Simulation summary

| Compound | Symmetry | Case | experiment | Method | Remark | Result |
|---|---|---|---|---|---|---|
| Hf4AlC3 | P63/mmc | -0.5% biaxial strain in the (11-20) plane | - | GGA-PBEsol | - | near-Fermi-level density of states (DOS, window half-width ≈ 0.4 eV) 0.226 states/eV per atom; strain energy Es 1.065 meV per atom; half-trace of the in-plane stress tensor (compression negative) -2.023 GPa |
| Ge1 Mn3 | Pm-3m, no. 221 | uud state | - | r²SCAN | doubtful | ΔE vs. the calculation with initially parallel spins -114.6 meV per Mn atom |
| In4 N2 P1 Sb1 | Amm2, no. 38 | - | - | HSE | doubtful: it includes the strain energy of another functional's geometry | E_f 0.18 eV per atom |
| Cd2 Se4 Sn1 Zn1 | P1, no. 1 | - | - | TM | doubtful: it includes the strain energy of another functional's geometry | E_f -0.44 eV per atom |
| Ir3 Mo1 | P63/mmc, no. 194 | - | - | PBEsol+DMFT | - | maximum dynamically screened moment of a d shell in the paramagnetic state 0.078 μ_B; highest instantaneous on-site magnetic moment of the d electrons 1.758 μ_B; quasiparticle mass enhancement 1.036 |
| C2 N2 V3 Zr1 | P-6m2, no. 187 | - | - | GGA-PBEsol | - | net magnetization 0.18 μB/atom |
| BaCo3Cu2 | P6/mmm | - | - | r²SCAN | - | calculated density 7.633 g/cc; mean nearest-neighbor separation 2.634 Å; a 5.129 Å; lattice constant c 4.212 Å; mean distance d_avg of the 8 nearest atoms from the Co site 2.570 Å |
| Ag3 Co3 Ni1 Ru1 | P1, no. 1 | P1-type order, 53% pairs of dissimilar atoms | - | MACE-MPA-0 (machine-learned potential) | - | E_f 0.34 eV per atom |
| Ca6 O2 Si1 Sn1 | P4/mmm, no. 123 | biaxially strained by +1.2% in the (110) plane | - | r2SCANh | - | computed energy band gap 0.48 eV |
| Ge6 S1 Te5 | C2/m, no. 12 | - | - | GGA-PBEsol | - | atomic volume 24.4 Å³/atom |
| Ga4 Ir1 Pt1 Sr2 | Amm2, no. 38 | - | - | MS-PBEl | doubtful: it includes the strain energy of another functional's geometry | E_f -0.65 eV per atom |
| TiPdSi2 | Pmmm | - | - | r²SCAN | - | E_f -0.47 eV per atom |
| MgAsP | C222 | +0.75% shear strain between [001] and [010] | - | HSE | - | computed energy band gap 1.76 eV |
| CsCl-type plutonium monosulfide | - | - | PuS (Fm-3m): volume = 21.27 Å³/atom (diffraction) | GGA-PBEsol | - | atomic volume 19.0 Å³/atom |
| Ir3 Si4 | R-3m, no. 166 | - | - | r²SCAN | - | atomic volume 15.3 Å³/atom |
| Al1 Ba1 O6 Ti2 | Cm, no. 8 | +2% strain along [001], no Poisson relaxation | - | GGA-PBEsol | - | near-Fermi-level density of states (DOS, window half-width ≈ 0.2 eV) 0.313 states/eV per atom; spin polarization near the Fermi level 80.28 %; highest spin moment of any atom 0.522 μ_B; strain energy Es 4.353 meV per atom; axial stress under uniaxial loading (tensile positive) 6.682 GPa |